Simulation summary

revPBE0 gives Cu3TaS3Se (R3m) (lattice fixed to that of Cu3VS3Se) a computed minimum direct energy gap of 4.001 eV. LMBJ gives BaMg2Sb2 (I4/mmm) a computed minimum direct energy gap of 1.165 eV. LDA predicts that delafossite CuAlO2 (R-3m) (uniaxial strain ε = +2% along [0001]) has a computed minimum direct energy gap of 2.525 eV. DD-RSH-CAM predicts that BaZnOS (P63mc) has a computed minimum direct energy gap of 4.534 eV. HSE06 gives Mg2GeSiSb4 (I-4) a computed minimum direct energy gap of 1.256 eV. r2SCAN gives Ge2Si (I-4m2) a computed minimum direct energy gap of 0.728 eV. GW (G₀W₀@r2SCAN) predicts that MgCN2 (R-3m) (uniaxial strain ε = -0.5% along [0001]) has a computed minimum direct energy gap of 6.716 eV. HISS predicts that Al3BP4 (R3m) has a computed minimum direct energy gap of 2.421 eV. HSE06 gives Mg3Hf2ZrO9 (Cmmm) a computed minimum direct energy gap of 2.425 eV. HSEsol predicts that GeSbS3 (R-3) (on the lattice of GeSbSe3) has a computed minimum direct energy gap of 0.984 eV. GW (G₀W₀@HSE06) gives PbZn3Se2Te2 (Amm2) (lattice fixed to that of PbCd3Se2Te2) a computed minimum direct energy gap of 2.110 eV. r2SCAN gives t-HfO2 ((100) biaxial strain, ε = -1.2%) a computed minimum direct energy gap of 5.289 eV. Measurements on unstrained HfO2 (phase not stated) find a smallest direct gap of 5.9 eV. HISS predicts that cubic BAs (F-43m) (+1.5% uniaxial strain along [001]) has a computed minimum direct energy gap of 4.467 eV, a strain energy per atom of 2.724 meV atom⁻¹ and a σ (uniaxial, tension positive) of 4.355 GPa. Experimentally, unstrained BAs (zinc blende, F-43m) has a smallest direct gap of 4.12 eV (300 K, spectroscopic ellipsometry). HISS gives RbLiZnS2 (C2/c) a computed minimum direct energy gap of 4.320 eV. LDA predicts that AlBAs2 (P-4m2) ((100) biaxial strain, ε = -1%) has a computed minimum direct energy gap of 0.447 eV. PBEsol predicts that hexagonal GaN (+3% (11-20) biaxial strain, out-of-plane dimension fixed) has a computed minimum direct energy gap of 1.344 eV. In experiments on unstrained GaN (wurtzite, P63mc), the band gap is 3.5 eV (300 K).